C2H8AgAsF6N2 (Pnma): theory against experiment

### Volume
| source | value | notes |
|---|---|---|
| r2SCAN+rVV10 | 10.17 Å³/atom | calculated |
| expt. | 10.87 Å³/atom | 293 K, diffraction |